According to HSE, a free-standing 2D crystal of WS2 has a calculated electronic band gap of 2.5 eV.
Experimentally, ZrO2 (P21/c) at ambient pressure has a band gap of 5.5 eV. According to WC, baddeleyite (ZrO2) (at p = 8 GPa) has a calculated electronic band gap of 4.0 eV.
As measured, MgSiO3 (enstatite, Pbca) has a band gap of 8.8 eV (300 K, normal-incidence specular reflectance). At the HSE level, akimotoite (MgSiO3) shows a calculated electronic band gap of 8.0 eV.
Experiment gives MgZnO2 (alloy, P63mc) a band gap of 4.5 eV (film). At the rSCAN level, tetragonal MgZnO2 (P-4m2) shows a calculated electronic band gap of 2.3 eV.
At the PW91 level, monoclinic HfMoO5 (Pm) (biaxially strained by +0.75% in the (001) plane) shows a calculated electronic band gap of 0.4 eV.
At the HSE06@PBE level, monoclinic ZrBr4 (P2/c) shows a calculated electronic band gap of 4.1 eV.
At the GW (G0W0@PBE) level, hexagonal Ca2H3AsO6 (P-62m) shows a calculated electronic band gap of 3.0 eV.
At the MS2 level, NaLaHfSnO6 (I-4) (-1.6% uniaxial strain along [110]) shows a calculated electronic band gap of 4.5 eV.
According to PBE+D3, Li4CaSe2I2 (P4/mmm) has a calculated electronic band gap of 2.5 eV.
Measurements on unstrained WSe2 (layer-type, P63/mmc) find a band gap of 1.2 eV. At the PBE0 level, 2H-WSe2 (P63/mmc) (biaxially strained by +1.5% in the (0001) plane) shows a calculated electronic band gap of 2.1 eV.
In experiments on unstrained WO3 (P21/c), the band gap is 2.8 eV (approximate). At the GGA-PBEsol level, ReO3-type WO3 (ε_[001] = -3%, uniaxial) shows a calculated electronic band gap of 0.5 eV.
According to HSE06@PBE, a free-standing 2D crystal of GaS (constrained to the GaSe lattice) has a calculated electronic band gap of 2.1 eV.
According to HSE, Cs2GeCl3I3 (R3m) (+0.75% uniaxial strain along [0001]) has a calculated electronic band gap of 1.1 eV.
According to r²SCAN, orthorhombic CoAl7 (Pmmm) (biaxially strained by +0.5% in the (001) plane) has a calculated electronic band gap of 0.0 eV.
At the GGA-PBEsol level, orthorhombic Zr4HfO10 (Immm) (at p = 6 GPa) shows a calculated electronic band gap of 3.4 eV.
In experiments on unstrained Sr2MgWO6 (I4/m), the optical gap is 3.6 eV (onset of absorption, approximate). At the HSE06@PBE level, double perovskite Sr2MgWO6 (I4/m) (biaxially strained by -1% in the (001) plane) shows a calculated electronic band gap of 4.9 eV.
According to GGA-PBEsol, trigonal CoZnTe2 (P-3m1) (ε_[11-20] = -0.75%, uniaxial) has a calculated electronic band gap of 0.0 eV.
At the PBE+D3(BJ) level, tetragonal ZnSn3O4 (P4mm) shows a calculated electronic band gap of 1.0 eV.
According to GW (G0W0@PBE), orthorhombic HfZrO4 (Cmmm) (biaxially strained by +0.5% in the (001) plane) has a calculated electronic band gap of 5.1 eV.
At the WC level, hexagonal GeSiO4 (P63) (at p = 12 GPa) shows a calculated electronic band gap of 4.5 eV.
At the GGA-PBEsol level, monoclinic Cd3ZnS4 (Pm) (+1% biaxial strain parallel to (001), zero out-of-plane strain) shows a calculated electronic band gap of 1.1 eV.
At the GGA-PBE level, orthorhombic BaSrZr2O6 (Cmcm) (biaxially strained by -1.6% in the (001) plane) shows a calculated electronic band gap of 3.4 eV.
According to LDA, Y2NP (R-3m) (-1.6% uniaxial strain along [1-100]) has a calculated electronic band gap of 0.0 eV.
According to GGA-PBEsol, Sc2GeSiO7 (C2/m) (C2/m order with 0% unlike pairs) has a calculated electronic band gap of 4.3 eV.